Calculated properties

crystal, space group, case, functional, remark, result, measured
KCoO2, P4/nmm, +1% biaxial strain in the (001) plane, r2SCAN+rVV10, not the ground state, magnetic moment 1.00 μ_B/atom, -
KTlTe2, I4/mcm, -, LDA, -, elastic stiffness coefficient c44 9.79 GPa; Poisson's ratio (Voigt–Reuss–Hill average) 0.276; longitudinal sound velocity v_l (polycrystalline) 2.469 km s⁻¹; shear sound speed (polycrystalline) 1.374 km s⁻¹; θ_D^el 143.0 K, -
CoAl4, R-3m, -, PBEsol, without LO-TO splitting, maximum zone-center phonon frequency (no LO-TO splitting) 355 1/cm, -
Cs4BeAs2, R-3m, -, PBEsol, -, V/N 41.2 A^3/atom, -
TaRu2Cu, I-4m2, -, r2SCAN-L, -, V/N 14.3 A^3/atom, -
KNaCu2Se2, P-3m1, -, PET-OMAD-S+D3(BJ) (machine-learned potential), -, V/N 19.9 A^3/atom, -
Tl3SO4F, P-43m, on the lattice of Cs3SO4F, DSH, -, theoretical minimum direct energy gap 5.662 eV, -
PtPdSn4, P4/mmm, -, HSE06, -, formation energy from the elements -0.48 eV/atom, -
In3Al2P2Sb3, R3m, -, PET-OMat-S (machine-learned potential), -, V/N 29.7 A^3/atom, -
cubic ZnS, -, -, LDA, -, V/N 18.7 A^3/atom, volume = 19.84 Å³/atom (diffraction)
Ag4AuSn, C2, -3.6% uniaxial strain along [001], BEEF-vdW, doubtful, elastic strain energy 5.337 meV atom⁻¹, -
CsBC, P-6m2, -, MN12-SX, -, theoretical band gap E_g 0.00 eV, -
ZrNbAs, I4/mmm, +0.8% biaxial strain in the (001) plane, PET-OMAD-S (machine-learned potential), -, softest optical mode frequency at q = 0 (negative if unstable) 95.42 1/cm, -
La3YS8, P1, -, PBEsol, -, "softest optical mode frequency at q = 0 (negative if unstable) 57.13 1/cm; mean clamped-ion dielectric constant 7.488; n_avg (long-wavelength limit, mean over directions) 2.736", -
Bi8Te3S9, Pm, -, HSE06+D3(BJ), -, direction-averaged hole mass m_h (harmonic mean) 0.382 m₀, -
CoNiCuGa2, P3m1, -, HSE06, -, formation energy from the elements 0.00 eV/atom, -